boron nitride, two-dimensional crystal / PBEsol / calculated minimum direct energy gap 4.643 eV
SrCaZrTiO6 (I-4, #82), ε_[100] = -2%, uniaxial / LDA / calculated minimum direct energy gap 2.855 eV
Mn4HgO8 (C2/m, #12) / PBE / calculated minimum direct energy gap 0.316 eV
beta-germanium nitride, P63/m starting geometry / HSE06@PBE / calculated minimum direct energy gap 3.629 eV
MgZnSi2O6 (C2/c, #15), strained +2.25% in shear between [100] and [010] / PBE (remark: doubtful: the cell may not be fully relaxed) / calculated minimum direct energy gap 4.316 eV
HAlO2 (Pnma, #62), using the HGaO2 cell parameters / PBEsol / calculated minimum direct energy gap 4.600 eV
Pb2HfSnO6 (I4/m, #87) / r2SCAN / calculated minimum direct energy gap 2.926 eV
potassium bismuthide (Fm-3m, #225), P = 2 GPa / GW (G0W0 from PBE) / calculated minimum direct energy gap 1.384 eV
TiSn3S4Se4 (P3m1), +1.5% biaxial strain in the (0001) plane, other dimensions held / GLLB-SC / calculated minimum direct energy gap 0.978 eV
BiAsSTe2, two-dimensional crystal / HSE06@PBE / calculated minimum direct energy gap 1.551 eV
10H-ZnS (P63mc), -1.5% uniaxial strain along [11-20] / PBE0@PBE / calculated minimum direct energy gap 4.053 eV [lab value: unstrained ZnS (β, F-43m): band gap = 3.6 eV (0 K)]
K4HgCS (R3m, #160), under biaxial strain of +1% in the (0001) plane / PBEsol / calculated minimum direct energy gap 0.383 eV
Pb3SnZr2O9 (Cmmm, #65) / HSE06@PBE / calculated minimum direct energy gap 3.716 eV
ordered GeSe0.5Te0.5 (Pmn2_1, #31), strained +2.25% in shear between [001] and [010] / r2SCAN / calculated minimum direct energy gap 0.765 eV
low cristobalite (silica) / PBE0@PBE / calculated minimum direct energy gap 8.172 eV [lab value: SiO2 (P42/mnm): optical gap = 8.75 eV (single crystal, 290 K, optical absorption threshold)]
InGaS2 (P-6m2) / PBE0 / calculated minimum direct energy gap 2.647 eV